Computed values

Task: estimate the r²SCAN result for ordered In₀.₅Al₀.₅P (space group R3m) ((112̄0) plane strained biaxially by +3%).
Answer: unit-cell parameter a 4.095 angstrom, unit-cell parameter c 40.71 angstrom, calculated density 3.518 g/cm³, mean nearest-neighbor separation 2.462 angstrom, shortest Al–neighbor distance in the first coordination shell 2.404 angstrom and longest Al–X distance (X = first-shell neighbor) 2.496 angstrom

Q: What does r²SCAN give for Mg₂Pd₃Sb (space group P3̄m1) ((0001) plane strained biaxially by -2.4%)?
A: The unit-cell parameter a is 4.437 angstrom, the unit-cell parameter c is 5.667 angstrom, the calculated density is 8.414 g/cm³, the mean nearest-neighbor separation is 2.726 angstrom, the shortest Mg–neighbor distance in the first coordination shell is 2.719 angstrom and the longest Mg–X distance (X = first-shell neighbor) is 3.204 angstrom.

Q: What does r²SCAN give for Cl₆Cs₂CuPd (space group I4/mmm)?
A: The unit-cell parameter a is 7.138 angstrom, the unit-cell parameter c is 10.08 angstrom, the calculated density is 4.194 g/cm³, the mean nearest-neighbor separation is 2.569 angstrom and the average distance between Cs and its 12 nearest neighbours is 3.573 angstrom.

Q: What does r²SCAN give for ordered Ga₀.₇₅Al₀.₂₅P₀.₅Sb₀.₅ (space group P3m1) (under uniaxial strain of +2% in the [112̄0] direction)?
A: The unit-cell parameter a is 4.093 angstrom, the unit-cell parameter c is 13.52 angstrom, the calculated density is 4.529 g/cm³, the mean nearest-neighbor separation is 2.449 angstrom, the shortest Sb–neighbor distance in the first coordination shell is 2.578 angstrom and the longest Sb–X distance (X = first-shell neighbor) is 2.654 angstrom.

Task: estimate the rVV10 result for CrSeTe (space group P3m1).
Answer: unit-cell parameter a 3.669 angstrom, unit-cell parameter c 6.138 angstrom, calculated density 5.999 g/cm³ and mean nearest-neighbor separation 2.581 angstrom

Q: What does r²SCAN give for ordered Mg₀.₆Zn₀.₄Te (space group I4̄m2) (under uniaxial strain of +1.5% in the [001] direction)?
A: The unit-cell parameter a is 4.435 angstrom, the unit-cell parameter c is 32.31 angstrom, the calculated density is 4.398 g/cm³, the mean nearest-neighbor separation is 2.722 angstrom, the shortest Te–neighbor distance in the first coordination shell is 2.678 angstrom and the longest Te–X distance (X = first-shell neighbor) is 2.790 angstrom.

Q: What does r²SCAN give for Nb₂PdSi₂ (space group Immm) (under uniaxial strain of +1.5% in the [100] direction)?
A: The unit-cell parameter a is 3.826 angstrom, the b lattice parameter is 5.195 angstrom, the unit-cell parameter c is 7.694 angstrom, the calculated density is 7.566 g/cm³, the mean nearest-neighbor separation is 2.498 angstrom and the shortest Nb–neighbor distance in the first coordination shell is 2.710 angstrom.

Q: What does r²SCAN give for B₂C₂Mg (space group Pnnm) (pressure: 5 GPa)?
A: The unit-cell parameter a is 4.577 angstrom, the b lattice parameter is 7.015 angstrom, the unit-cell parameter c is 2.751 angstrom, the calculated density is 2.630 g/cm³, the mean nearest-neighbor separation is 1.709 angstrom and the shortest Mg–neighbor distance in the first coordination shell is 2.295 angstrom.

Task: estimate the r²SCAN result for ordered Zr₀.₅Ti₀.₅O₂ (space group C2).
Answer: unit-cell parameter a 5.538 angstrom, b lattice parameter 5.551 angstrom, unit-cell parameter c 5.732 angstrom, calculated density 4.342 g/cm³, mean nearest-neighbor separation 1.931 angstrom and β angle of the conventional unit cell 118.2 degrees
When Zr0.5Ti0.5O2 (orthorhombic, Pbcn) is measured, the density is 5.15 g/cm³ (theoretical density from unit cell).

Task: estimate the HSE result for ordered Cd₀.₇₅Zn₀.₂₅S₀.₇₅Te₀.₂₅ (space group Pm) ((010) plane strained biaxially by -0.5%).
Answer: unit-cell parameter a 6.811 angstrom, b lattice parameter 4.244 angstrom, unit-cell parameter c 7.233 angstrom, calculated density 4.976 g/cm³, mean nearest-neighbor separation 2.483 angstrom and shortest S–neighbor distance in the first coordination shell 2.333 angstrom

Task: estimate the r²SCAN result for ordered Mg₀.₆Zn₀.₄O (space group Immm).
Answer: unit-cell parameter a 2.995 angstrom, b lattice parameter 4.225 angstrom, unit-cell parameter c 14.95 angstrom, calculated density 4.980 g/cm³ and mean nearest-neighbor separation 2.098 angstrom

Q: What does r²SCAN give for Li2CdPbO4 (space group I-42m)?
A: The unit-cell parameter a is 5.165 angstrom, the calculated density is 6.553 g/cm³ and the mean nearest-neighbor separation is 2.022 angstrom.

Q: What does r²SCAN give for delafossite CuInO₂ (under uniaxial strain of +1% in the [0001] direction)?
A: The unit-cell parameter a is 3.299 angstrom, the unit-cell parameter c is 17.56 angstrom, the calculated density is 6.332 g/cm³, the mean nearest-neighbor separation is 1.932 angstrom, the shortest In–neighbor distance in the first coordination shell is 2.189 angstrom and the longest In–X distance (X = first-shell neighbor) is 2.189 angstrom.
Experiment gives unstrained CuInO2 (3-layer polytype, R-3m) a = 3.29, c = 17.39 Å (powder).

Q: What does r²SCAN give for ordered Ba₀.₅Sr₂.₅SiO₅ (space group Fmm2) ((001) plane strained biaxially by -2.4%)?
A: The unit-cell parameter a is 9.589 angstrom, the b lattice parameter is 10.59 angstrom, the unit-cell parameter c is 10.19 angstrom, the calculated density is 5.083 g/cm³, the mean nearest-neighbor separation is 2.017 angstrom and the shortest Si–neighbor distance in the first coordination shell is 1.624 angstrom.

Q: What does r²SCAN give for Hf3Rh6Zn2Ga (space group Immm) (at 10 GPa)?
A: The unit-cell parameter a is 4.335 angstrom, the b lattice parameter is 6.175 angstrom, the unit-cell parameter c is 12.99 angstrom, the calculated density is 12.92 g/cm³, the mean nearest-neighbor separation is 2.653 angstrom and the shortest Zn–neighbor distance in the first coordination shell is 2.664 angstrom.

Task: estimate the HSE result for ordered GaAs₀.₂₅P₀.₂₅Sb₀.₅ (space group I4̄).
Answer: unit-cell parameter a 5.859 angstrom, unit-cell parameter c 11.65 angstrom, calculated density 5.216 g/cm³, mean nearest-neighbor separation 2.465 angstrom, shortest Ga–neighbor distance in the first coordination shell 2.394 angstrom and longest Ga–X distance (X = first-shell neighbor) 2.647 angstrom

Q: What does HSE give for CdPSb (space group C2)?
A: The unit-cell parameter a is 4.771 angstrom, the b lattice parameter is 11.59 angstrom, the unit-cell parameter c is 6.266 angstrom, the calculated density is 5.451 g/cm³, the mean nearest-neighbor separation is 2.464 angstrom and the β angle of the conventional unit cell is 111.1 degrees.

Task: estimate the HSE result for ordered Cs₀.₇₅Rb₀.₂₅AsH (space group P1) (pressure: 2 GPa).
Answer: unit-cell parameter a 6.407 angstrom, b lattice parameter 7.296 angstrom, unit-cell parameter c 7.303 angstrom, calculated density 4.333 g/cm³, mean nearest-neighbor separation 2.035 angstrom and shortest Cs–neighbor distance in the first coordination shell 3.011 angstrom

Q: What does r²SCAN give for wurtzite TeZn (under uniaxial strain of +3% in the [0001] direction)?
A: The unit-cell parameter a is 4.288 angstrom, the unit-cell parameter c is 7.308 angstrom, the calculated density is 5.507 g/cm³, the mean nearest-neighbor separation is 2.654 angstrom, the shortest Te–neighbor distance in the first coordination shell is 2.654 angstrom and the longest Te–X distance (X = first-shell neighbor) is 2.698 angstrom.
Experiment gives unstrained TeZn (wurtzite, P63mc) a = 4.31, c = 7.09 Å (298 K). Experiment gives unstrained TeZn (zincblende, F-43m) a density of 5.65 g/cm³ (300 K).

Q: What does GGA-PBEsol give for GeS₂ (space group Ibam) (remark: doubtful)?
A: The unit-cell parameter a is 6.670 angstrom and the b lattice parameter is 8.407 angstrom.

Task: estimate the HSE result for GaAlB2As4 (space group Amm2).
Answer: unit-cell parameter a 3.652 angstrom, b lattice parameter 7.300 angstrom, unit-cell parameter c 10.79 angstrom, calculated density 4.825 g/cm³ and mean nearest-neighbor separation 2.214 angstrom

Q: What does r²SCAN give for B8 AlAs (under uniaxial strain of +2% in the [0001] direction)?
A: The unit-cell parameter a is 3.738 angstrom, the unit-cell parameter c is 6.020 angstrom, the calculated density is 4.646 g/cm³, the mean nearest-neighbor separation is 2.631 angstrom, the shortest Al–neighbor distance in the first coordination shell is 2.631 angstrom and the longest Al–X distance (X = first-shell neighbor) is 2.631 angstrom.
Experimentally, unstrained AlAs (F-43m) has a density of 3.73 g/cm³ (300 K).

Q: What does r²SCAN give for CoNi2Ga (space group P4/mmm) (-2% uniaxial strain along [001])?
A: The unit-cell parameter a is 3.639 angstrom, the unit-cell parameter c is 3.409 angstrom, the calculated density is 9.051 g/cm³, the mean nearest-neighbor separation is 2.493 angstrom, the shortest Ni–neighbor distance in the first coordination shell is 2.493 angstrom and the longest Ni–X distance (X = first-shell neighbor) is 2.573 angstrom.

Task: estimate the HSE result for CsRbS (space group P42/mmc).
Answer: unit-cell parameter a 5.655 angstrom, unit-cell parameter c 7.996 angstrom, calculated density 3.253 g/cm³ and mean nearest-neighbor separation 3.463 angstrom